PBEsol predicts that MoTa₂Nb₄ in C2/m (at 9 GPa) has a volume of 16 Å³/atom.
EAM (force field) gives Fe3Ni2 in P4/mmm (+1.6% uniaxial strain along [100]) a volume of 11 Å³/atom.
WC gives FeCoC in P2/m (spins parallel) a volume of 9 Å³/atom.
PBEsol0 gives SiS₂ in P6₃22 a volume of 27 Å³/atom. In experiments on SiS2 (I-42d), the volume is 21.34 Å³/atom (diffraction).
PET-OMAD-S (machine-learned potential) predicts that Pt₄Ag₃Sn in I4/mmm (+1.2% biaxial strain in the (110) plane) has a volume of 16 Å³/atom.
HSE06 predicts that CsVN₂ in Fd-3m has a volume of 18 Å³/atom.
BLYP gives RbHgTlCl₆ in P312 a volume of 37 Å³/atom.
PBEsol predicts that Ni₃In₂Bi in P6/mmm (P6/mmm order with 33% unlike pairs) has a volume of 18 Å³/atom.